Relaxed structures from a DFT study of interstitial B in CdTe (F-43m)

They can include metastable forms and reference structures, such as a clean host or a free molecule. Learned potentials proposed many of the starting structures, and made any amorphous part.

A periodic cell (BCd27Te27, charge -1), relaxed in DD-RSH-CAM with forces of up to 0.12 eV/Å left:
55
Lattice="9.7754 0 -9.7754 0 9.7754 -9.7754 9.7754 9.7754 0" pbc="T T T"
Cd 10.02 10.177 -19.297
Te 14.889 14.83 -17.959
Te 18.061 18.05 -17.899
B 11.5 10.862 -17.813
Te 12.019 12.881 -17.32
Cd 16.174 12.95 -16.291
Cd 13.061 16.201 -16.261
Cd 19.493 16.281 -16.252
Cd 16.299 19.519 -16.295
Te 14.514 11.246 -14.806
Te 17.853 14.588 -14.692
Te 11.383 8.044 -14.59
Te 8.177 11.362 -14.643
Te 14.675 17.893 -14.648
Te 11.361 14.827 -14.44
Cd 16.232 9.88 -13.091
Cd 13.031 12.953 -13.147
Cd 9.819 9.739 -12.99
Cd 6.571 12.996 -12.993
Cd 16.303 16.257 -13.016
Cd 13.032 19.524 -13.023
Cd 9.777 16.48 -12.835
Te 11.357 4.908 -11.529
Te 14.625 14.592 -11.467
Te 8.158 8.103 -11.385
Te 14.708 8.163 -11.403
Te 17.938 11.341 -11.383
Te 4.917 11.369 -11.382
Te 11.423 11.388 -11.379
Te 8.176 14.661 -11.377
Te 11.425 18.057 -11.262
Cd 9.804 6.457 -9.75
Cd 13.036 9.735 -9.756
Cd 16.258 12.982 -9.838
Cd 13.069 16.289 -9.824
Cd 6.717 16.477 -9.776
Cd 6.552 9.744 -9.726
Cd 9.809 13.045 -9.739
Te 8.024 4.911 -8.194
Te 4.949 8.058 -8.156
Te 11.428 8.07 -8.121
Te 8.17 11.389 -8.124
Te 14.655 11.379 -8.13
Te 11.421 14.69 -8.127
Cd 2.984 9.562 -6.772
Cd 3.261 3.276 -6.513
Cd 6.524 6.532 -6.453
Cd 9.793 9.735 -6.513
Cd 9.546 3.567 -6.301
Te 4.93 4.832 -4.852
Te 11.419 11.379 -4.895
Te 8.145 8.164 -4.84
Cd 3.33 6.526 -3.253
Cd 9.711 12.977 -3.289
Cd 3.49 3.579 -0.239

A periodic cell (BCd27Te27, charge +3), relaxed in HSE06:
55
Lattice="9.7754 0 -9.7754 0 9.7754 -9.7754 9.7754 9.7754 0" pbc="T T T"
Te 11.162 11.622 -18.265
Te 14.711 14.726 -17.847
Te 17.836 17.839 -17.837
Te 11.318 8.168 -14.706
Te 8.167 11.385 -14.7
Te 14.654 11.516 -14.677
Te 11.411 14.646 -14.684
Te 17.843 14.717 -14.704
Te 14.635 17.938 -14.638
Cd 6.58 13.019 -13.055
Cd 6.465 6.564 -13.013
Cd 3.233 9.777 -13.003
Cd 9.753 9.834 -13
Cd 12.976 13.081 -12.98
Cd 9.776 16.232 -13.034
Te 4.978 11.331 -11.458
Te 8.181 8.107 -11.437
Te 11.407 11.399 -11.409
Te 8.167 14.618 -11.412
Te 14.685 14.642 -11.413
Te 11.442 17.829 -11.431
Te 14.698 8.161 -11.337
Te 11.187 4.511 -11.186
Te 18.277 11.612 -11.159
B 10.239 2.79 -10.236
Cd 6.59 9.745 -9.795
Cd 12.999 9.828 -9.765
Cd 3.655 13.046 -9.781
Cd 9.783 13.016 -9.78
Cd 6.571 16.222 -9.802
Cd 13.039 16.226 -9.77
Cd 6.472 3.379 -9.666
Cd 9.663 6.56 -9.673
Cd 9.742 19.154 -9.737
Te 4.875 8.149 -8.195
Te 11.435 8.104 -8.191
Te 8.176 11.365 -8.17
Te 14.702 11.38 -8.175
Te 11.416 14.616 -8.159
Te 8.04 4.996 -8.042
Cd 9.801 9.741 -6.594
Cd 6.596 13.021 -6.601
Cd 13.062 13.013 -6.58
Cd 9.788 16.212 -6.574
Cd 6.471 0.018 -6.475
Cd 9.658 3.385 -6.469
Cd 13.007 6.565 -6.473
Cd 6.421 6.609 -6.413
Cd 3.489 9.586 -6.315
Te 11.466 11.325 -4.977
Te 4.864 4.834 -4.861
Te 8.202 8.153 -4.869
Cd 9.78 13.033 -3.658
Cd 3.523 6.836 -3.543
Cd 6.285 9.579 -3.523

A periodic cell (BCd27Te27, charge +2, net moment 1 μB), relaxed in DD-RSH-CAM with forces of up to 0.11 eV/Å left:
55
Lattice="9.7754 0 -9.7754 0 9.7754 -9.7754 9.7754 9.7754 0" pbc="T T T"
Te 11.496 11.46 -17.985
Te 14.768 14.741 -18.049
Te 18.011 17.966 -17.967
Cd 13.045 9.889 -16.281
Cd 9.923 12.994 -16.254
Cd 16.37 13.265 -16.327
Cd 13.26 16.28 -16.282
Te 18.092 14.741 -14.73
Te 14.768 18.013 -14.722
Te 11.475 8.232 -14.616
Te 8.242 11.413 -14.621
Te 14.616 11.791 -14.563
Te 11.826 14.505 -14.5
B 13.515 13.417 -13.468
Cd 16.337 16.284 -13.219
Cd 9.529 9.505 -13.026
Cd 16.328 9.891 -12.999
Cd 6.559 13.043 -13.03
Cd 9.906 16.276 -12.962
Cd 12.264 12.086 -12.208
Te 14.556 14.502 -11.785
Te 18.027 11.465 -11.455
Te 11.5 17.981 -11.453
Te 11.456 4.926 -11.413
Te 14.661 8.238 -11.428
Te 4.962 11.397 -11.401
Te 8.24 14.623 -11.41
Te 7.97 7.915 -11.293
Te 10.723 10.679 -10.677
Cd 16.307 12.997 -9.873
Cd 13.016 16.275 -9.863
Cd 9.771 6.406 -9.72
Cd 6.446 9.722 -9.717
Cd 13.073 9.506 -9.473
Cd 9.54 13.042 -9.487
Te 14.67 11.415 -8.195
Te 11.46 14.623 -8.194
Te 8.139 4.774 -8.088
Te 4.828 8.079 -8.089
Te 11.338 7.916 -7.921
Te 7.974 11.29 -7.929
Cd 6.641 0.108 -6.593
Cd 0.174 6.633 -6.595
Cd 3.311 3.273 -6.506
Cd 6.55 6.501 -6.498
Cd 9.765 9.724 -6.396
Te 4.92 4.875 -4.867
Te 11.447 11.402 -4.92
Te 8.135 8.081 -4.781
Cd 3.351 0.072 -3.307
Cd 0.114 3.315 -3.305
Cd 3.315 6.536 -3.263
Cd 3.348 3.313 -0.07
Cd 6.636 6.634 -0.123
Cd 0.074 0.046 -0.032

A periodic cell (BCd27Te27, charge +3), relaxed in r2SCAN+rVV10:
55
Lattice="9.7754 0 -9.7754 0 9.7754 -9.7754 9.7754 9.7754 0" pbc="T T T"
Te 11.176 11.612 -18.263
Te 14.703 14.733 -17.836
Te 17.824 17.831 -17.824
Te 11.31 8.169 -14.707
Te 8.17 11.38 -14.699
Te 14.653 11.527 -14.677
Te 11.415 14.644 -14.685
Te 17.833 14.724 -14.697
Te 14.632 17.939 -14.636
Cd 6.581 13.016 -13.053
Cd 6.46 6.571 -13.011
Cd 3.234 9.777 -13.004
Cd 9.751 9.838 -12.996
Cd 12.973 13.085 -12.976
Cd 9.778 16.229 -13.031
Te 4.977 11.328 -11.46
Te 8.183 8.107 -11.441
Te 11.406 11.4 -11.406
Te 8.169 14.613 -11.412
Te 14.685 14.642 -11.415
Te 11.446 17.83 -11.435
Te 14.699 8.163 -11.328
Te 11.198 4.519 -11.197
Te 18.274 11.603 -11.173
B 10.251 2.78 -10.247
Cd 6.594 9.748 -9.801
Cd 12.997 9.832 -9.764
Cd 9.784 13.013 -9.78
Cd 3.657 13.05 -9.781
Cd 6.571 16.214 -9.8
Cd 13.036 16.224 -9.771
Cd 6.473 3.375 -9.671
Cd 9.666 6.562 -9.678
Cd 9.738 19.15 -9.731
Te 11.44 8.104 -8.195
Te 4.873 8.152 -8.206
Te 8.176 11.359 -8.17
Te 14.7 11.376 -8.178
Te 11.419 14.61 -8.158
Te 8.032 5.005 -8.036
Cd 9.807 9.743 -6.598
Cd 6.599 13.023 -6.606
Cd 13.06 13.009 -6.582
Cd 9.786 16.205 -6.573
Cd 6.464 0.021 -6.47
Cd 9.663 3.381 -6.47
Cd 13.004 6.572 -6.469
Cd 6.414 6.615 -6.406
Cd 3.481 9.596 -6.325
Te 11.47 11.321 -4.976
Te 4.858 4.825 -4.856
Te 8.212 8.157 -4.866
Cd 9.78 13.037 -3.66
Cd 3.52 6.834 -3.541
Cd 6.293 9.589 -3.516

A periodic cell (BCd27Te27, atomic moments summing to 0.6 μB), relaxed in r2SCAN+rVV10 with forces of up to 0.10 eV/Å left:
55
Lattice="9.7754 0 -9.7754 0 9.7754 -9.7754 9.7754 9.7754 0" pbc="T T T"
Cd 13.066 13.065 -19.508
B 17.939 17.908 -18.671
Te 11.326 11.327 -18.102
Te 14.786 14.783 -18.115
Te 17.474 17.524 -16.683
Te 14.665 11.445 -14.828
Te 11.458 14.656 -14.834
Te 11.512 8.185 -14.69
Te 8.191 11.509 -14.685
Te 17.946 14.485 -14.589
Te 14.503 17.939 -14.583
Cd 13.044 13.046 -13.156
Cd 9.766 9.772 -13.122
Cd 16.289 16.286 -13.138
Te 8.139 8.134 -11.515
Te 14.66 8.198 -11.531
Te 4.876 11.439 -11.45
Te 11.419 11.409 -11.517
Te 8.208 14.645 -11.544
Te 14.654 14.649 -11.492
Te 11.363 17.901 -11.455
Te 11.448 4.87 -11.445
Te 17.906 11.358 -11.437
Cd 9.79 6.535 -9.878
Cd 6.528 9.791 -9.878
Cd 13.005 9.762 -9.871
Cd 9.759 13.003 -9.879
Cd 16.323 13.074 -9.865
Cd 13.067 16.331 -9.873
Te 14.641 11.418 -8.269
Te 11.4 14.657 -8.278
Te 8.158 4.91 -8.233
Te 4.913 8.149 -8.233
Te 11.403 8.144 -8.222
Te 8.152 11.395 -8.228
Cd 9.824 3.26 -6.669
Cd 13.126 6.53 -6.662
Cd 3.255 9.831 -6.671
Cd 6.522 13.123 -6.665
Cd 6.541 6.546 -6.586
Cd 9.771 9.775 -6.586
Cd 13.017 13.049 -6.628
Cd 6.178 0.339 -6.21
Cd 0.291 6.22 -6.245
Te 4.885 4.881 -5.004
Te 11.407 11.407 -4.979
Te 8.157 8.148 -4.945
Cd 9.849 6.499 -3.395
Cd 6.502 9.85 -3.388
Cd 6.483 3.31 -3.303
Cd 3.307 6.487 -3.3
Cd 3.145 0.068 -3.2
Cd 0.063 3.151 -3.194
Cd 6.756 6.735 -0.241
Cd 9.588 9.569 -0.027

A periodic cell (BCd27Te27, atomic moments summing to 0.6 μB), relaxed in r2SCAN+rVV10:
55
Lattice="9.7754 0 -9.7754 0 9.7754 -9.7754 9.7754 9.7754 0" pbc="T T T"
B 11.402 10.665 -17.914
Te 14.84 14.736 -17.937
Te 17.959 17.875 -17.891
Te 11.83 12.656 -17.519
Cd 13.041 16.197 -16.286
Cd 16.253 19.465 -16.319
Te 14.523 11.188 -14.801
Te 8.142 11.268 -14.659
Te 17.866 14.491 -14.666
Te 14.67 17.826 -14.653
Te 11.345 8.008 -14.65
Te 11.394 14.727 -14.493
Cd 16.262 9.824 -13.065
Cd 13.035 12.88 -13.116
Cd 13.006 19.469 -13.071
Cd 9.792 9.675 -12.995
Cd 6.531 12.926 -13.043
Cd 16.285 16.175 -13.036
Te 11.362 4.855 -11.517
Te 14.654 14.493 -11.454
Te 8.132 8.029 -11.411
Te 14.674 8.097 -11.448
Te 4.905 11.278 -11.427
Te 11.399 11.319 -11.399
Te 8.142 14.567 -11.418
Te 11.433 17.881 -11.367
Te 17.994 11.224 -11.33
Cd 9.784 6.428 -9.768
Cd 6.544 9.68 -9.756
Cd 13.024 9.675 -9.786
Cd 16.297 12.889 -9.823
Cd 9.78 12.97 -9.769
Cd 13.054 16.167 -9.838
Cd 0.199 9.756 -9.569
Te 8.036 4.856 -8.189
Te 4.89 8.014 -8.201
Te 8.147 11.32 -8.151
Te 14.634 11.315 -8.159
Te 11.395 14.599 -8.153
Te 11.406 8.03 -8.142
Cd 3.021 9.533 -6.741
Cd 6.469 6.479 -6.488
Cd 9.761 9.676 -6.526
Cd 6.428 12.881 -6.516
Cd 13.014 12.972 -6.537
Cd 9.709 16.163 -6.49
Cd 9.465 3.551 -6.2
Te 4.891 4.769 -4.889
Te 8.102 8.097 -4.877
Te 11.39 11.316 -4.918
Cd 3.293 6.476 -3.306
Cd 9.726 12.886 -3.253
Cd 9.716 6.583 -3.148
Cd 3.601 3.568 -0.333
Cd 6.637 6.583 -0.069
